Simulation summary

CHGNet 0.3.0 (machine-learned potential) predicts that AuCa2As (space group Fm-3m, #225) (biaxial ε∥ = -1.5%, (110) plane) (remark: without LO-TO splitting) has an ω_max(Γ) of 151 cm⁻¹.
MACE-MPA-0 (machine-learned potential) predicts that IrPt2TiSi4 (space group Pm, #6) (remark: without LO-TO splitting) has an ω_max(Γ) of 368 cm⁻¹.
DFT-PBE predicts that willemite-II Si3N4 (space group I-43d) (+3% biaxial strain in the (111) plane, other dimensions held) (remark: without LO-TO splitting) has an ω_max(Γ) of 847 cm⁻¹. As measured, unstrained Si3N4 (P63/m) has a highest zone-centre phonon of 1047 cm⁻¹ (Raman).
DFT-r2SCAN predicts that TaGe2 (space group I4/mmm) (remark: without LO-TO splitting) has an ω_max(Γ) of 226 cm⁻¹.
DFT-PBEsol predicts that smithsonite (zinc carbonate) (ε_[0001] = -2.4%, uniaxial) (remark: without LO-TO splitting) has an ω_max(Γ) of 1410 cm⁻¹. In experiments on unstrained ZnCO3 (R-3c), the highest zone-centre phonon is 1408 cm⁻¹ (powder, Raman).
DFT-PBE predicts that TaWV2 (space group Fm-3m, #225) (remark: without LO-TO splitting) has an ω_max(Γ) of 251 cm⁻¹.
DFT-PBEsol gives double perovskite BiCuCs2Cl6 (remark: without LO-TO splitting) an ω_max(Γ) of 268 cm⁻¹.
PET-MAD-S 1.6 (machine-learned potential) gives Al3Ga4InSb8 (space group R3m, #160) (remark: without LO-TO splitting) an ω_max(Γ) of 319 cm⁻¹.
vdW-DF2 predicts that TiPBr (space group P-6m2, #187) (biaxial ε∥ = -0.75%, (0001) plane) (remark: without LO-TO splitting) has an ω_max(Γ) of 403 cm⁻¹.
DFT-PBE gives TaPb2RuO6 (space group Fm-3m, #225) (remark: without LO-TO splitting) an ω_max(Γ) of 778 cm⁻¹.
DFT (LDA) predicts that In4PAs2Sb (space group P3m1, #156) (remark: without LO-TO splitting) has an ω_max(Γ) of 308 cm⁻¹.
RPBE gives α-yttrium trialuminide (biaxial ε∥ = -3.6%, (0001) plane) (remark: without LO-TO splitting) an ω_max(Γ) of 299 cm⁻¹.